[DFT-PBE] rock-salt HoAs, -3% isotropic strain within the (110) plane (remark: not the ground state; doubtful): average DOS within approximately ±0.2 eV of the Fermi level = 8.389 states/eV per atom, DOS spin polarization near EF = -97.24 %
[DFT-PBE] HfZrSiGe in Pmm2, No. 25: volume = 18.6 Å^3/atom
[DFT-PBEsol] CoF2 in P42/mnm, on the lattice of MnF2: theoretical energy gap = 0.38 eV
[PET-OMat-S (machine-learned potential)] SnO2 in P3_221, No. 154: volume = 18.0 Å^3/atom [observed: SnO2 (P42/mnm): volume = 11.92 Å³/atom (diffraction)]
[DFT-r2SCAN] GdTaP2Cl2 in R-3m, No. 166: largest local magnetic moment (spin contribution) = 6.982 μ_B
[DFT-PBEsol] C14 ScFe2 in P63/mmc, -3% biaxial strain in the (10-10) plane, other dimensions held: average DOS within approximately ±0.4 eV of the Fermi level = 0.994 states/eV per atom, DOS spin polarization near EF = -1.36 %, largest local magnetic moment (spin contribution) = 1.229 μ_B, E(ε) − E(0) = 26.79 meV per atom, average in-plane stress (tensile positive) = -11.47 GPa
[PBE+D3(BJ)] Pd3Bi2AlCl2 in I-4m2, No. 119: cell length a = 3.620 Å, c = 26.60 Å, crystallographic density Dx = 7.958 g/cm^3, mean distance to the closest neighbouring atom = 2.699 Å, distance from chlorine to the closest atom in its first coordination shell = 2.774 Å, longest Cl–X distance (X = first-shell neighbor) = 2.774 Å
[DFT-PBEsol] InGa2Sb2As in Imm2, No. 44: volume = 28.5 Å^3/atom
[DFT-PBEsol] Sn2Hf3Ge5 in R3m: volume = 28.0 Å^3/atom
[PET-OMAD-S (machine-learned potential)] AlWCN in P3m1, No. 156: elastic constant C44 = 25.00 GPa, isotropic Poisson ratio (VRH) = 0.390, longitudinal sound velocity vl (polycrystalline) = 5.835 km s⁻¹, polycrystalline transverse sound velocity = 2.477 km s⁻¹, Debye temperature derived from elastic moduli = 367.0 K
[SevenNet-0 (machine-learned potential)] Cd2HfZrO6 in P4/mmm, No. 123: heat of formation = -2.18 eV per atom
[PET-OMat-S (machine-learned potential)] Mo6RuNi in Pm-3, No. 200: incompressibility = 252 GPa
[PET-OMat-S (machine-learned potential)] TiCuAl2 in R3m: lowest zone-centre optic mode frequency (negative when imaginary) = 86.54 cm^-1
[MACE-MPA-0 (machine-learned potential)] LiAgSe in P4/nmm, No. 129, -1% isotropic strain within the (001) plane: E(ε) − E(0) = 0.902 meV per atom, average in-plane stress (tensile positive) = -0.794 GPa
[DFT-r2SCAN] LuAlGa2O6 in Cm: heat of formation = -2.72 eV per atom
[DFT-r2SCAN] Sb2O5 in P2_1/c, No. 14 (remark: doubtful): directional harmonic mean hole mass ⟨1/mh*⟩⁻¹ = 1.234 m0